Computed values

Crystal, Space group, System, Theory, Remark, Result, measured
hexagonal LiBaBi, P63/mmc, "point defect Sn_Bi, 1 in 8", r2SCAN, -, substitution energy E_sub 1.6 eV, -
monoclinic Pb2Cd2S3Te (010), Cm, 10.2 Å film, GAM, "doubtful: the cells may differ in a second way, such as a distortion that only some of them made, so their differences needn't come from the stated change", calculated minimum direct band gap 1.220 eV, -
tetragonal LaNiGe (100), P4/nmm, 10.5 Å film, BLYP, doubtful: it includes the strain energy of another functional's geometry, surface energy σ 0.7 J m⁻², -
hexagonal Mg7In, P-6m2, -, HSE06, -, electronic density of states near the Fermi level (within about 0.4 eV) 0.366 states/eV per atom, -
orthorhombic Pt3ZnPbSb, Amm2, -, r²SCAN+rVV10+SOC, -, mean atomic volume 19 Å3/atom, -
tetragonal Ca2Ag (100), I4/mmm, 7.3 Å film, r2SCAN, doubtful, electronic density of states near the Fermi level (within about 0.2 eV) 0.898 states/eV per atom, -
rhombohedral CuP2BiSe6, R-3, -, HSEsol, -, calculated VBM–CBM gap 2.0 eV, "CuP2BiSe6 (P-31c): band gap = 1.2 eV (powder, 295 K, diffuse reflectance)"
rhombohedral Cd2In3AlO8, R-3m, "point defect Ge_In, 1 in 6", r2SCAN, -, a 6.376 Å; unit-cell edge length c 15.08 Å; ⟨d⟩ from the doped site to its 6 NNs 1.943 Å; change in cell volume per atom -1.892 %, -
monoclinic In2GaPAs2, Pm, -, r2SCAN, -, a 7.218 Å; length of lattice vector b 4.167 Å; unit-cell edge length c 10.23 Å, -
LaCuGa3, Fmm2, -, LDA, -, mean atomic volume 18 Å3/atom, "LaCuGa3 (I4mm): volume = 19.17 Å³/atom (293 K, diffraction)"
monoclinic InBiS2 (100), P21/m, 12.5 Å film, PBEsol, doubtful, workfunction 4.5 eV, -
trigonal Ta2MoCo9 (0001), P-3m1, 6.2 Å film, r²SCAN+rVV10, -, magnetization M 0.7 Bohr magnetons per atom, -
orthorhombic CaPbTi2O6, Amm2, "neutral point defect V_O (site 1 of 4), 30-atom cell, from the pure elements", LDA, doubtful: it includes the strain energy of another functional's geometry, E_form 6.1 eV, -
hexagonal dipotassium ditelluride (11-20), P63/mmc, 13.9 Å film, HSE12, -, ionization potential 4.4 eV, -
orthorhombic SnSb3, Pmm2, -, PBEsol, doubtful: it relaxed to a cell whose proportions differ from the given one's by over 8%, electronic density of states near the Fermi level (within about 0.4 eV) 0.489 states/eV per atom, -
cubic LaScAgGa, F-43m, -, PET-MAD-S 1.6 (machine-learned potential), -, softest optical mode frequency at q = 0 (negative if unstable) 49.91 cm^-1, -
orthorhombic ScAsSe, Pnma, -, PBEsol, -, bulk modulus K 90 GPa, -
hexagonal KCuTe (11-20), P-6m2, 19.7 Å film, HISS, -, calculated minimum direct band gap 2.224 eV, -
Bi2InS4I, C2/m, -, HSE06, -, enthalpy of formation -0.5 eV/atom, -
tetragonal NiPd2Zn3, P4/mmm, -, PBEsol, -, bulk modulus K 169 GPa, -
Pt4Cu5Al, P-1, "(100) surface, 8.4 Å film", r²SCAN+SOC, -, electronic density of states near the Fermi level (within about 0.2 eV) 0.391 states/eV per atom, -
monoclinic K3NaZn2Sn2, Pm, "point defect Sr_K (site 3 of 3), 1 in 12", r²SCAN+rVV10, -, substitution energy E_sub -0.5 eV, -
Mg14CuAl, P-6m2, -, LDA, -, electronic density of states near the Fermi level (within about 0.4 eV) 0.301 states/eV per atom, -
W3MoGe2Si6, Pm, "neutral Si vacancy (next to 1 Mo, 5 Si and 4 W), 24-atom cell, from the pure elements", r2SCAN, -, E_form 2.8 eV, -